Simulation summary

[vdW-DF-cx] CaAu3Ga (space group No. 107): calculated band gap = 0.0 eV
[HSE06] BaLaCuS3 (space group No. 11): calculated band gap = 1.8 eV
[r2SCAN] ordered Cr2Mn3Al0.5In0.5 (space group No. 123), superlattice, 1/1 stacking: calculated band gap = 0.0 eV
[r2SCAN] Ag2SnAsSe4 (space group No. 1): calculated band gap = 0.0 eV
[PBEsol] Ru2Si (space group No. 62): calculated band gap = 0.0 eV
[r²SCAN+rVV10] ZrTiSe2H2Br2 (space group R3m), 2 + 2 superlattice: calculated band gap = 1.3 eV
[HSE06] Fe2KSe2 (space group No. 139): calculated band gap = 0.0 eV
[HSE06] Cu2C2N2SeS (space group Pm), 3 + 3 superlattice: calculated band gap = 3.3 eV
[LAK] Cs2SnGeI6 (space group R3m), 2 + 2 superlattice: calculated band gap = 0.3 eV [measured: Cs2SnGeI6 (alloy, R3m): band gap 1.5 eV (film, optical absorption)]
[HISS] Cr2Rh (space group No. 227): calculated band gap = 0.0 eV
[HSE12] chalcopyrite ZnSnAs2 (space group I-42d): calculated band gap = 1.0 eV [measured: band gap 0.7 eV (polycrystal, thermal gap from Arrhenius slope of high-temperature conductivity)]
[DD-RSH-CAM] BiTaO4 (space group I41/amd): calculated band gap = 4.8 eV [measured: BiTaO4 (P-1): band gap 2.77 eV (powder, UV-visible diffuse reflectance)]